DFT results

We ran DFT-r2SCAN on keatite (silica) and found that its static k value is 4.3. In the lab, SiO2 (amorphous, fused quartz) shows a static permittivity of 3.9 (at 1 MHz).
We ran r2SCAN with spin–orbit coupling on hole carriers in MgPSSe₂ (space group C2/m) and found that its maximum power factor divided by relaxation time at 300 K is 11 ×10¹⁰ W/(m K² s), its maximum power factor divided by relaxation time at 600 K is 21 ×10¹⁰ W/(m K² s) and its maximum power factor divided by relaxation time at 900 K is 27 ×10¹⁰ W/(m K² s).
When hexagonal tantalum disilicide is calculated with DFT-r2SCAN, the (1/ρ)(dρ/dT) at 300 K is 0.40 % per K, the electrical resistivity at 77 K is 3.3 micro-ohm cm, the lowest 8 nm nanowire resistivity among the three axes at 300 K is 33 micro-ohm cm, the current-weighted carrier mean free path ℓ (300 K) is 8.7 nm, the Drude scattering time τ at 300 K is 12 fs and the electronic contribution to the thermal conductivity at 300 K (Wiedemann–Franz law) is 25 W m-1 K-1.
When Cl₂Hg₃Te₂ (space group I2₁3) is calculated with r2SCAN+rVV10 and r2SCAN, the centre of the most intense infrared absorption band is 94 cm⁻¹, the IR intensity of the most intense mode is 420 km/mol, the ΣI_IR is 918 km/mol and the ω_LO,max is 186 cm⁻¹.
When hole carriers in zirconium pyrophosphate (space group Pnnm) is calculated with HSE06 with spin–orbit coupling, the S at carrier concentration 1e+18 cm⁻³ and T = 900 K is 789 uV/K, the S at carrier concentration 1e+19 cm⁻³ and T = 900 K is 591 uV/K, the S at carrier concentration 1e+20 cm⁻³ and T = 900 K is 393 uV/K and the S at carrier concentration 1e+21 cm⁻³ and T = 900 K is 200 uV/K.
When the XPS O 1s signal of molybdenum(III) oxide (space group R-3c) (reference: IrO2, in space group 136) is calculated with DFT-r2SCAN, the E_B referred to the valence-band maximum (VBM) is 530.68 eV, the XPS binding energy shift is 0.68 eV, the initial-state contribution to the core-level shift is -0.28 eV and the final-state contribution to the CLS is 0.96 eV.
When As₃LaMg₃ (space group P6₃/mmc) is calculated with HSE06 with spin–orbit coupling, the intrinsic σ/τ at 600 K is 9.7e-05 ×10¹⁸ per Ω m s and the intrinsic σ/τ at 900 K is 0.0082 ×10¹⁸ per Ω m s.
We ran r2SCAN with spin–orbit coupling on hole carriers in Li₂Se₃Sn (space group Cc) and found that its S at carrier concentration 1e+18 cm⁻³ and T = 600 K is 623 uV/K, its S at carrier concentration 1e+19 cm⁻³ and T = 600 K is 426 uV/K, its S at carrier concentration 1e+20 cm⁻³ and T = 600 K is 238 uV/K and its S at carrier concentration 1e+21 cm⁻³ and T = 600 K is 95 uV/K.
When holes in Mg2TaN3 (space group C2/c) is calculated with r2SCAN with spin–orbit coupling, the S at carrier concentration 1e+18 cm⁻³ and T = 300 K is 449 uV/K, the S at carrier concentration 1e+19 cm⁻³ and T = 300 K is 255 uV/K, the S at carrier concentration 1e+20 cm⁻³ and T = 300 K is 95 uV/K and the S at carrier concentration 1e+21 cm⁻³ and T = 300 K is 29 uV/K.
When PdRhV₆ (space group Pm-3) is calculated with DFT-r2SCAN, the atomic volume is 13.5 Å3/atom.
We ran HSE06 with spin–orbit coupling on n-type carriers in Ca₆O₈Pt (space group Fm-3m) and found that its S at carrier concentration 1e+18 cm⁻³ and T = 600 K is -642 uV/K, its S at carrier concentration 1e+19 cm⁻³ and T = 600 K is -444 uV/K, its S at carrier concentration 1e+20 cm⁻³ and T = 600 K is -251 uV/K and its S at carrier concentration 1e+21 cm⁻³ and T = 600 K is -89 uV/K.
When C₄Ta₂Ti₃ (space group C2/m) is calculated with DFT-r2SCAN, the root-mean-square displacement of Ti along one axis at 298 K is 0.051 Å, the root-mean-square displacement of Ta along one axis at 298 K is 0.048 Å and the root-mean-square displacement of C along one axis at 298 K is 0.058 Å.
We ran DFT-r2SCAN on calcium copper oxychloride (space group I4/mmm) (temp. 300 K) and found that its frequency at 50% cumulative lattice thermal conductivity for 100 nm grains is 93 cm⁻¹ and its frequency at 90% cumulative lattice thermal conductivity for 100 nm grains is 391 cm⁻¹.
We ran r2SCAN+rVV10 on AgInTeSe (space group R3m) (remark: without LO-TO splitting) and found that its highest-frequency Γ mode without LO–TO splitting is 177 cm⁻¹.
We ran DFT-r2SCAN on rocksalt vanadium nitride and found that its relative volume increase due to zero-point motion is 0.64 % of volume, its average atomic volume at 300 K is 9.00 Å3/atom, its theoretical density at a temperature of 300 K is 5.99 g cm⁻³, its static-lattice bulk modulus is 264 GPa, its bulk modulus B at 0 K is 257 GPa and its bulk modulus B at 300 K is 255 GPa. As measured, VN (Fm-3m) has a volume of 8.79 Å³/atom (diffraction) and a density of 6.13 g/cm³ (rock-salt (B1), theoretical density from lattice constant). As measured, VN (Fm-3m) has a bulk modulus of 267.7 GPa (film, from elastic constants measured by line-focus acoustic microscopy).
When potassium nickel(IV) periodate (space group P312) is calculated with DFT-r2SCAN, the centre of the most intense infrared absorption band is 517 cm⁻¹, the IR intensity of the most intense mode is 2349 km/mol, the ΣI_IR is 3820 km/mol and the ω_LO,max is 721 cm⁻¹.
When hole carriers in B₆In₄O₁₅ (space group R3) is calculated with r2SCAN with spin–orbit coupling, the S at carrier concentration 1e+18 cm⁻³ and T = 600 K is 736 uV/K, the S at carrier concentration 1e+19 cm⁻³ and T = 600 K is 538 uV/K, the S at carrier concentration 1e+20 cm⁻³ and T = 600 K is 339 uV/K and the S at carrier concentration 1e+21 cm⁻³ and T = 600 K is 136 uV/K.
We ran DFT-r2SCAN on lithium metasilicate (space group Cmc2₁) (temp. 300 K) and found that its lattice thermal conductivity κ_L is 13 W m-1 K-1, its lattice thermal conductivity κ_l in the absence of isotopic disorder is 13 W m-1 K-1, its lattice thermal conductivity of a polycrystal with 100 nm grains is 8.4 W m-1 K-1, its lattice thermal diffusivity (D_lat) is 4.8 mm²/s, its heat capacity at constant volume (C_v) is 2.77 MJ/(m³ K) and its heat-capacity-weighted relative anharmonic linewidth (% of phonon frequency) is 1.4.
We ran r2SCAN+U and HSE06 on vanadium dioxide (space group P-1) and found that its static k value is 11.3. As measured, VO2 (monoclinic, P21/c) has a static permittivity of 30 (low-temperature insulating phase, approximate).
We ran DFT-r2SCAN on Ge₂MgSm₂ (space group P4/mbm) and found that its average on-site force constant of Sm is 112 N/m, its average on-site force constant of Mg is 57 N/m and its average on-site force constant of Ge is 108 N/m.
We ran DFT-r2SCAN on CaRhSn₂ (space group Cmcm) and found that its (1/ρ)(dρ/dT) at 300 K is 0.35 % per K, its electrical resistivity at 77 K is 3.6 micro-ohm cm, its lowest 8 nm nanowire resistivity among the three axes at 300 K is 30 micro-ohm cm, its current-weighted carrier mean free path ℓ (300 K) is 10 nm, its Drude scattering time τ at 300 K is 14 fs and its electronic contribution to the thermal conductivity at 300 K (Wiedemann–Franz law) is 38 W m-1 K-1.
When hole carriers in F₄Sr (space group C2/m) is calculated with r2SCAN with spin–orbit coupling, the S at carrier concentration 1e+18 cm⁻³ and T = 300 K is 789 uV/K, the S at carrier concentration 1e+19 cm⁻³ and T = 300 K is 591 uV/K, the S at carrier concentration 1e+20 cm⁻³ and T = 300 K is 394 uV/K and the S at carrier concentration 1e+21 cm⁻³ and T = 300 K is 205 uV/K.
When AgC₅O₃NH₄S (space group C2) is calculated with DFT-HSE06, the electronic contribution to the dielectric constant is 3.05, the refractive index (RI) is 1.75, the linear birefringence is 0.252, the reflectivity below the band gap is 0.074 and the α_e is 15.2 Å³ per formula unit.
When F₆FeIn (space group R-3) (temp. 300 K) is calculated with r2SCAN+U, the median MFP of heat-carrying phonons is 17 nm, the median phonon group velocity (heat-carrying modes) is 2.9 km/s and the median lifetime of the phonons responsible for heat conduction is 5.7 ps.